DFT-r2SCAN run on CrF2 (chromium(II) fluoride) [P21/c] finished: volume per atom = 13.0 Å^3/atom; vs observed: volume 12.96 Å³/atom (diffraction)
DFT-HSE06 run on ZnWN2 [P63mc], temperature: 300 finished: highest principal lattice thermal conductivity at 300 K from the Peierls–Boltzmann equation with the HSE06 hybrid functional = 37.15 W/(m·K), average isotopically pure lattice thermal conductivity at 300 K (BTE, HSE06) = 31.01 W/(m·K), proportion of heat-carrying phonon scattering due to 4-phonon interactions at 300 K (Peierls-Boltzmann equation, HSE06 hybrid functional) = 10.3 %, MFP below which phonons contribute 50% of κ_lat at 300 K (HSE06, BTE) = 51.0 nm, κ_L along a at 300 K (HSE06, BTE) = 37.15 W/(m·K), lattice thermal conductivity along the b axis at 300 K from the Boltzmann transport equation with HSE06 = 37.15 W/(m·K)
r²SCAN, from the Fermi surface run on V2SiAs [P-6m2] finished: average plasma frequency ω_p = 2.13 eV
DFT-HSE06 run on Ac2Si2O7 [P21/c] finished: computed minimum vertical gap between the valence and conduction bands = 6.53 eV, computed band gap with SOC = 6.36 eV